Calculated properties

With r²SCAN, we obtain for OsGa3 (space group P4_2/mnm) (remark: doubtful) an electron band mass of 0.58 m_e. Calculations on LuSnPBr (space group R3m) (+1.5% uniaxial strain along [0001]) with rVV10 yield a theoretical energy gap of 0.00 eV. With SevenNet-0 (machine-learned potential), we obtain for cubic SrTiO3 (space group Pm-3m) (+1.2% uniaxial strain along [111]) a V/N of 12.3 Å³/atom. Experimentally, unstrained SrTiO3 (Pm-3m) has a volume of 11.91 Å³/atom (diffraction). Calculations on cubic BaTiO3 (space group Pm-3m) (+1.2% biaxial strain in the (001) plane) with PET-OMat-S (machine-learned potential) yield a V/N of 13.3 Å³/atom. Measurements on unstrained BaTiO3 (Pm-3m) find a volume of 13.61 Å³/atom (diffraction). With r²SCAN, we obtain for SnGeScSb3Te8 (space group Pm) a formation energy per atom of -0.18 eV/atom. With PBE+D3(BJ), we obtain for YI3 (space group P-31m) (on the lattice of BiI3) (remark: without LO-TO splitting) a highest Γ-point phonon frequency of 187 cm^-1. With GGA-PBE, we obtain for Ti8Si5Ge3 (space group Cm) a V/N of 15.5 Å³/atom. With GGA-PBE, we obtain for TaSi3Ge4 (space group P-43m) a formation energy per atom of 0.41 eV/atom. With MACE-MPA-0 (machine-learned potential), we obtain for CoPt2NiSi4 (space group Pm) (-2% biaxial strain in the (010) plane) a strain energy of 7.092 meV per atom and a mean in-plane stress σ_∥ (positive = tensile) of -4.323 GPa. Calculations on HfPt3Se8 (space group C2/m) with GGA-PBEsol (remark: doubtful: it includes the strain energy of another functional's geometry) yield a formation energy per atom of -0.54 eV/atom. Calculations on tetragonal perovskite PbTiO3 with vdW-DF-cx yield a hole eff. mass (directional harmonic avg.) of 0.585 m_e. Calculations on a sheet of Ge2P2Te (-1.2% biaxial strain in its plane) with GGA-PBEsol yield an avg. NN distance r_NN of 2.411 angstrom, an out-of-plane distance between the outermost atoms of 7.708 angstrom, a minimum first-shell coordination distance d_min of Te of 2.774 angstrom and a maximum distance from Te to its first-shell neighbors of 2.774 angstrom. With DFT-LDA, we obtain for KLaTe2 (space group R-3m) a V/N of 36.2 Å³/atom. Experiment gives it a volume of 38.36 Å³/atom (diffraction). With GGA-PBEsol, we obtain for B2 CoFe (space group Pm-3m) a density of states within about 0.2 eV of the Fermi energy of 0.760 states/eV per atom, a mean magnitude of the group velocity on the Fermi surface of 3.703 10⁵ m/s, a spin polarization near the Fermi level of -59.31 %, a Voigt–Reuss–Hill shear modulus of 98.72 GPa, an E_VRH of 256.9 GPa and a second-order elastic constant C11 of 290.5 GPa. Calculations on a sheet of GeBi2STe3 with GGA-PBE yield a mean 2D Young's modulus of 75.14 N/m. With HSE06@PBE, we obtain for HfSi3O8 (space group C2) a theoretical energy gap of 6.82 eV. With SevenNet-0 (machine-learned potential), we obtain for ε-FeSi (space group P2_13) a V/N of 11.0 Å³/atom. Calculations on Mg2HfTiO6 (space group I4mm) with mBJ (remark: doubtful) yield an electron band mass of 1.73 m_e. Calculations on Ba2CaWO6 (space group I4/m) with GGA-PBE yield a V/N of 15.2 Å³/atom. Experiment gives it a volume of 14.76 Å³/atom (diffraction). Calculations on Zn3CdS3Se (space group Amm2) with PET-MAD-S 1.6 (machine-learned potential) yield a formation energy per atom of -0.90 eV/atom. With GGA-PBEsol, we obtain for YAlO3 (space group R3m) a V/N of 10.0 Å³/atom. In experiments on YAlO3 (P63/mmc), the volume is 12.34 Å³/atom (diffraction). Calculations on InGaO3 (space group R-3) with GGA-PBE yield a unit cell dimension a of 5.305 angstrom, a unit-cell parameter c of 14.31 angstrom, a D_calc of 6.644 g/cm³ and an avg. NN distance r_NN of 2.013 angstrom. Calculations on FeIr3 (space group Pm-3m) with GGA-PBE (remark: not the ground state) yield a maximum local spin moment of 2.789 μB, an isotropic Poisson ratio (VRH) of 0.261, an isotropic aggregate V_P of 5.147 km s⁻¹, a transverse wave speed c_T in a polycrystalline solid of 2.925 km s⁻¹ and a Debye temperature (elastic) of 401.7 K. Calculations on CaMoS2Cl (space group I-4m2) (-3% uniaxial strain along [100]) with DFT-LDA yield a unit-cell parameter c of 15.68 angstrom, a D_calc of 3.480 g/cm³, an avg. NN distance r_NN of 2.426 angstrom, a minimum first-shell coordination distance d_min of S of 2.253 angstrom, a maximum distance from S to its first-shell neighbors of 2.264 angstrom and an average transverse strain of 0.910 %. With GGA-PBEsol, we obtain for SiGeO4 (space group I4_1md) (+2% uniaxial strain along [001]) a V/N of 8.7 Å³/atom. With optB88-vdW, we obtain for rock-salt ZrN (space group Fm-3m) (-0.75% uniaxial strain along [001]) a lowest zone-centre optic mode frequency (negative when imaginary) of 474.9 cm^-1. With r²SCAN, we obtain for Pd2PSb2I (space group P2_1) a D_calc of 7.559 g/cm³, an avg. NN distance r_NN of 2.603 angstrom, a unit cell dimension a of 6.435 angstrom, a lattice parameter b of 6.443 angstrom, a unit-cell parameter c of 6.542 angstrom and a conventional unit cell angle β of 95.85 deg. Calculations on NbWO4 (space group Cmmm) (+3% biaxial strain in the (001) plane, other dimensions held) with LAK yield a density of states within about 0.2 eV of the Fermi energy of 0.509 states/eV per atom. Calculations on TiSiC2 (space group P3m1) (at 9 GPa) with GGA-PBE yield a unit cell dimension a of 3.151 angstrom, a unit-cell parameter c of 10.51 angstrom, a D_calc of 3.676 g/cm³, an avg. NN distance r_NN of 1.919 angstrom, a minimum first-shell coordination distance d_min of C of 1.871 angstrom and a maximum distance from C to its first-shell neighbors of 2.059 angstrom. Calculations on LiPbSi (space group P6_3/mmc) with LAK (remark: doubtful) yield a density of states within about 0.2 eV of the Fermi energy of 0.345 states/eV per atom. With r²SCAN, we obtain for Ni3Cd2Ga (space group P4/mmm) (remark: doubtful: it includes the strain energy of another functional's geometry) a formation energy per atom of -0.10 eV/atom. Calculations on Cs2SnGeBr6 (space group P4/m) (+1.6% biaxial strain in the (100) plane) with DFT-LDA (remark: doubtful: the gap is so narrow that the bands may be inverted) yield an electron band mass of 0.09 m_e.